Computed values

RbKNa2Bi2Si2O7(CO3)2 (space group P-1)
functional: DFT-HSE06
calculated direct band gap: 5.08 eV

AlLaTeO6 (space group P-31c)
functional: DFT-HSE06
calculated direct band gap: 5.81 eV

Na3Co7O14 (space group Cm)
functional: r²SCAN+U+rVV10
calculated direct band gap: 1.49 eV

DyNbO4 (dysprosium niobium oxide) (space group I41/a)
functional: DFT-HSE06
remark: 4f levels left out
calculated direct band gap: 5.62 eV
calculated Eg (with SOC): 5.45 eV
experimental value: DyNbO4 (C2/c): optical gap 4.93 eV (from a fit with excitons, not a Tauc plot, at room temperature, by diffuse reflectance, on a powder); DyNbO4 (monoclinic fergusonite, C2/c): band gap 4.9 eV (powder, 300 K, diffuse reflectance)

ordered AcGa0.5Al0.5O3 (space group P21/m)
functional: DFT-HSE06
calculated direct band gap: 5.30 eV

Mg11Ga18S36 (magnesium gallium sulfide) (space group P1)
functional: DFT-HSE06
calculated direct band gap: 3.70 eV
calculated Eg (with SOC): 3.67 eV
crystal density: 2.89 g/cm³
decomposition energy (negative if stable): 41 meV/atom

TlNbO3 (space group Fd-3m)
functional: DFT-HSE06
calculated direct band gap: 2.01 eV
calculated Eg (with SOC): 0.95 eV

In2ZnGe3O10 (space group Amm2)
functional: DFT-HSE06
calculated direct band gap: 2.34 eV

Zn3BeTe4 (zinc beryllium telluride) (space group R3m)
functional: r²SCAN+rVV10
calculated direct band gap: 2.18 eV

Cu3WO6 (copper tungsten oxide) (space group Pa-3)
functional: DFT-HSE06
calculated direct band gap: 3.50 eV

ordered Cs0.5K1.5SiAs2 (space group C2/m)
functional: DFT-HSE06
calculated direct band gap: 2.17 eV
calculated Eg (with SOC): 1.71 eV

LiSiB6 (space group Cmce)
functional: DFT-HSE06
calculated direct band gap: 2.90 eV